DFT results

PBEsol gives cubic BaCd (Pm-3m) (remark: without LO-TO splitting) a highest optical phonon frequency at Γ of 90 cm⁻¹.

PET-OMAD-S (machine-learned potential) gives rhombohedral CaMgSi2O6 (R-3) (remark: without LO-TO splitting) a highest optical phonon frequency at Γ of 783 cm⁻¹. Experiment gives CaMgSi2O6 (C2/c) a highest zone-centre phonon of 1074 cm⁻¹ (powder, FTIR absorption peak).

PBE predicts that NbP (I41md) (remark: without LO-TO splitting) has a highest optical phonon frequency at Γ of 383 cm⁻¹. Measurements on it find a highest zone-centre phonon of 389.2 cm⁻¹ (non-centrosymmetric body-centred tetragonal (NbAs type), single crystal, 300 K, polarized micro-Raman).

TPSS gives rock-salt PbSe (Fm-3m) (under biaxial strain of -0.8% in the (001) plane) (remark: without LO-TO splitting) a highest optical phonon frequency at Γ of 64 cm⁻¹. When unstrained PbSe (Fm-3m) is measured, the zone-centre TO phonon is 44 cm⁻¹ (300 K).

PET-OMAD-S (machine-learned potential) predicts that C54 TiSi2 (Fddd) (under 4 GPa pressure) (remark: without LO-TO splitting) has a highest optical phonon frequency at Γ of 445 cm⁻¹.

PET-OMat-S (machine-learned potential) gives trigonal Ag2Ga3 (P-3m1) (remark: without LO-TO splitting) a highest optical phonon frequency at Γ of 165 cm⁻¹.

r2SCAN gives tetragonal RhIrAl2 (P4/mmm) (remark: without LO-TO splitting) a highest optical phonon frequency at Γ of 430 cm⁻¹.

Stillinger-Weber (force field) gives wurtzite ZnS (P6_3mc) (under biaxial strain of +2.25% in the (0001) plane) (remark: without LO-TO splitting) a highest optical phonon frequency at Γ of 465 cm⁻¹. As measured, unstrained ZnS (F-43m) has a highest zone-centre phonon of 278 cm⁻¹ (at 16 K, by Raman scattering).

GFN1-xTB (tight binding) predicts that α-Sn (Fd-3m) (under biaxial strain of +1% in the (001) plane) (remark: without LO-TO splitting) has a highest optical phonon frequency at Γ of 213 cm⁻¹. Measurements on Sn (diamond cubic (alpha-Sn), Fd-3m) find a highest zone-centre phonon of 198 cm⁻¹ (film, 300 K, Raman spectroscopy).

LDA gives cubic LuHgSn (F-43m) (remark: without LO-TO splitting) a highest optical phonon frequency at Γ of 128 cm⁻¹.

PET-MAD-S 1.6 (machine-learned potential) gives rhombohedral CaCN2 (R-3m) (remark: without LO-TO splitting) a highest optical phonon frequency at Γ of 1994 cm⁻¹. Experimentally, it has a highest zone-centre phonon of 2031 cm⁻¹ (powder, IR absorption).

PBEsol gives C15 LaPt2 (remark: without LO-TO splitting) a highest optical phonon frequency at Γ of 208 cm⁻¹.